Computed values

LiAuP2 (C2/m, No. 12) by sX-LDA → calculated minimum direct band gap 1.837 eV
monoclinic Cu2SiS3 (Cc), +3.6% uniaxial strain along [001] by r²SCAN+D4 → calculated minimum direct band gap 1.349 eV [measured: unstrained Cu2SiS3 (Cc): band gap = 2.56 eV (powder)]
MgCd5S6 (R3, No. 146), using the MgCd5Se6 cell parameters by DFT-PBEsol → calculated minimum direct band gap 1.078 eV
CsPbBr3 (R-3c, No. 167) by DFT-HSE06 → calculated minimum direct band gap 2.628 eV